Simulation summary

formula  symmetry  case  theory  remark  volume [Å³/atom]  experiment
RbKNaSb  P63mc  -  GGA-PBEsol  -  38.4  -
Ag6 Ca3 In2 Sr1  R3m  -  r2SCAN+SOC  -  23.4  -
Co1 La3 Sn1  Pm-3m  -0.8% biaxial strain parallel to (111)  HSE  -  29.1  -
Cd2 Ga1 Li1 O4  I-42m  -  GGA-PBEsol  -  13.4  -
scheelite-type lutetium vanadate  -  -  rev-vdW-DF2  -  11.4  LuVO4 (I41/amd): volume = 12.80 Å³/atom (298 K, diffraction)
Al4 Y1 Zn1  Immm  -  SevenNet-l3i5 (machine-learned potential)  -  19.1  -
Ag1 Au2 Co1 In2  P-4m2  -  r2SCAN+rVV10  not the ground state  20.6  -
As2 S2 Te1  R3m  -  rev-vdW-DF2  -  22.8  -
Ag1 Ga1 Mg2 O4  I-42m  -  GGA-PBEsol  -  12.6  -
Ge3 Pt6 Si1  C2/m  uniaxially strained by +1.6% along [100]  vdW-DF2  -  18.2  -
SrYAl3Ga  R3m  -  SevenNet-l3i5 (machine-learned potential)  -  21.7  -
Cu2 In2 O3 S1  Cm  -  DFT-LDA  -  14.2  -
Hf1 Mo2 Pt2 Ti3  I4mm  -  PET-OMat-S (machine-learned potential)  -  16.4  -
PbTiO3  P21/m  -  PET-MAD-S 1.6 (machine-learned potential)  -  15.3  PbTiO3 (P4mm): volume = 12.62 Å³/atom (298 K, diffraction)
Ga2O3  R-3  -  r²SCAN  -  10.2  Ga2O3 (C2/m): volume = 10.44 Å³/atom (273 K, diffraction)
Ca1 Cu2 O4  Pmna  -  PBEsol+U  -  12.0  -
ZrW  Fd-3m  -  OFR2  -  18.1  -
Al2 Ga1 P3  P6_3mc  -  PET-OMat-S (machine-learned potential)  -  20.9  -
body-centered tetragonal indium metal  -  uniaxially strained by +2% along [001]  r²SCAN  -  26.3  unstrained In (I4/mmm): volume = 26.14 Å³/atom (diffraction)
Au3 In1  I4/mmm  -  r²SCAN  -  18.4  Au3 In1 (Pmmn): volume = 17.98 Å³/atom (diffraction)
α-molybdenum(IV) telluride  -  -  vdW-DF-cx  -  25.1  volume = 24.96 Å³/atom (diffraction)
In5GaS8  I-4  at 6 GPa  GGA-PBEsol  -  19.1  -
Br3 Cl1 K1 Pd1 Rb1  Pm  -  r²SCAN  -  34.5  -
F1 H1 La2 S1 Se1  P-6m2  (2,2) superlattice  SevenNet-l3i5 (machine-learned potential)  -  19.8  -
Ru2NiAl3  P-3m1  -  r²SCAN  -  12.7  -
V5Au  Cmmm  -  GGA-PBEsol  -  13.5  -
Ra1 S2  C2/c  -  GGA-PBEsol  -  30.5  -
ZrSb2O6F2  P-3m1  -  rVV10  -  15.1  -
Au1 Ga1 S2  I-42m  -  r2SCAN+D3(BJ)  -  23.2  -
tetragonal perovskite strontium hafnium oxide  -  +1% biaxial strain parallel to (001)  r²SCAN  -  13.9  -
Mo6N  P-31m  -  HSE  -  14.1  -
CdZnSSe  P63mc  -  DFT-LDA  -  22.6  -